formula  symmetry  theory  result  experiment
BiYRb2O4  #10  r²SCAN with spin–orbit coupling  VB spin splitting 0.00 meV; valence-band spin-splitting coefficient α 0.00 eV Å; energy separation of the spin-split conduction bands 0.00 meV; spin-splitting coefficient αCB 0.00 eV Å  -
MgPt8In2  Immm  r²SCAN  volume-normalised absorption cross-section of a small spherical particle in water over 400–700 nm 16 μm²/μm³; volume-normalised absorption cross-section of a small spherical particle in water over 700–1350 nm 4.0 μm²/μm³  -
C3H5CuN4S  #14  r²SCAN+rVV10  volume per atom 10.1 Å3/atom  volume 10.54 Å³/atom (296 K, diffraction)
K3HCl2  Immm  HSE  calculated Eg (direct) 5.49 eV; calculated SOC-corrected band gap 5.21 eV  -